According to PET-OMat-S+D3(BJ) (machine-learned potential), Cl2 Cs1 K1 [C2/m, #12] has an energy of mixing ΔE_mix (reference states: KCl and CsCl, both in space group Pm-3m) of 36.04 meV per atom.
According to DFT (PBE), Cu4 Na1 Sb2 [R-3m, #166] has a density of states within about 0.2 eV of the Fermi energy of 0.260 states/eV per atom.
At the DFT (r2SCAN) level, a (101)-oriented surface of argutite (GeO2) (film thickness 9.7 Å) shows an E_vac − E_VBM of 7.7 eV.
At the r2SCAN+D3(BJ) level, the neutral point defect H_i in ReO3-type AlF3 (32-atom supercell) shows a net spin magnetization integrated over the cell of 1 μB and a largest atomic spin magnetic moment of 0.272 μB.
At the WC level, TiGe2O6 [C2] (remark: doubtful: it includes the strain energy of another functional's geometry) shows an energy of mixing ΔE_mix (reference states: GeO2 and TiO2, both in space group P3121) of 0.427 meV per atom.
According to DFT (LDA), the point defect C_N in Ga3 N1 P2 [P3m1, #156] (substituted fraction x = 1/4) has a calculated HOMO-LUMO energy gap ΔE_HL of 0.000 eV.
According to DFT (LDA), a (10-10)-oriented film of P1 V1 (approximately 8 Å thick, with S on the outermost P sites) has a calculated band gap of 0.0 eV.
According to SevenNet-l3i5 (machine-learned potential), the point defect O_C (site 1 of 5) in B1 C5 Hf3 Ta3 [P1, #1] (substituted fraction x = 1/15) has a substitution energy of -2.0 eV.
At the DFT (PBEsol) level, the neutral point defect V_Sn in Ge1 Hf1 O8 Sn2 [Immm, #71] (24-atom simulation cell, with respect to the elemental phases) shows a defect formation energy of 11.4 eV.
According to DFT (PBEsol), the point defect Cd_La in Fe1 La1 O3 [R-3c, #167] (12.5% Cd substitution) has a density of states within about 0.4 eV of the Fermi energy of 0.510 states/eV per atom, a spin polarization around the Fermi energy of -62.32 %, a net spin magnetization integrated over the cell of 23.57 μB and a largest atomic spin magnetic moment of 2.693 μB.
According to PBE0@PBE, the neutral point defect V_Si in alpha-cristobalite SiO2 (24-atom supercell) has a calculated largest gap near E_F of 3.492 eV, a calculated HOMO-LUMO energy gap ΔE_HL of 3.249 eV, a net spin magnetization integrated over the cell of 4 μB and a largest atomic spin magnetic moment of 0.571 μB. Experimentally, undoped SiO2 (phase not stated) has a band gap of 8.95 eV.
At the DFT (PBE) level, As1 Li6 O8 P1 [Pm, #6] (remark: doubtful: it includes the strain energy of another functional's geometry) shows an E_f of -2.1 eV/atom.
According to DFT (PBEsol), the neutral point defect In_i in In1 Mg5 [P-62m, #189] (36-atom supercell) has a largest displacement of a host atom of 2.607 Å.
According to SCAN, the (11-20) surface of delafossite AgRhO2 [R-3m] (6.2 Å film) has a calculated band gap of 0.4 eV. Experiment gives bulk AgRhO2 (R-3m) a band gap of 1.7 eV (powder, diffuse reflectance).
At the PET-OMAD-S (machine-learned potential) level, Br1 Cl1 Cs2 [R-3m, #166] shows a lowest optical phonon frequency at Γ (imaginary shown as negative) of 46.37 1/cm.
At the DFT (PBE) level, the point defect Al_Si in beta-Si3N4 [P63/m, #176] (substituted fraction x = 1/12) (remark: doubtful: it includes the strain energy of another functional's geometry) shows a substitution energy of 1.1 eV.